## hexavanadium tridecaoxide (C2/m, monoclinic)
r2SCAN+rVV10 results
energy of formation: -2.6 eV per atom
lab value: formation enthalpy -1062 kcal/mol, or -2.424 eV/atom (298 K)

## Mn₃Sm₂Sb₄S₁₂ (C2/m, monoclinic)
r2SCANh results
remark: in its own antiferromagnetic order; 4f moments left out
net moment: 0.0 μB per atom

## MnP-type platinum monosilicide
RPBE results
energy of formation: -0.6 eV per atom
lab value: formation enthalpy -120 kJ/mol (298.15 K)

## half-Heusler titanium nickel stannide
r2SCAN0 results
bulk modulus: 150 GPa
lab value: bulk modulus 124.9 GPa

## rock salt sodium bromide
revPBE+D3 results
energy of formation: -1.7 eV per atom
lab value: formation enthalpy -361 kJ/mol, or -1.87 eV/atom (cubic, 298 K)

## Fe₃Y (R-3m, rhombohedral)
DFT (r2SCAN) results
energy of formation: 0.0 eV per atom

## anglesite (lead sulphate) (Pnma, orthorhombic)
PBE0 results
remark: of the electrons alone, at long wavelengths
refractive index: 1.81
birefringence: 0.0222
lab value: refractive index 1.89 (anglesite, at 589 nm), size of the birefringence 0.017 (anglesite, single crystal, at 589 nm)

## zinc blende aluminium phosphide (F-43m, cubic)
OFR2 results
volume: 20 Å³ per atom

## NaTl-type InLi
r2SCANh results
Debye temperature: 259 K

## C14 Laves phase Fe₂Nb
revPBE+D3 results
lattice constant a: 4.706 Å
lattice constant c: 7.751 Å
lab value: a = 4.82, c = 7.87 Å (MgZn2 type, inclusions in sintered Nd-Fe-B magnet)

## marcasite-type FeSe2 (Pnnm)
B3LYP results
Debye temperature: 446 K
lab value: Debye temperature 366 K (calorimetric, low-temperature limit)

## β-SnAg₈Se₆
revPBE+D3 results
remark: it relaxed far from the starting structure
volume: 22 Å³ per atom
lab value: volume 22.80 Å³/atom (diffraction)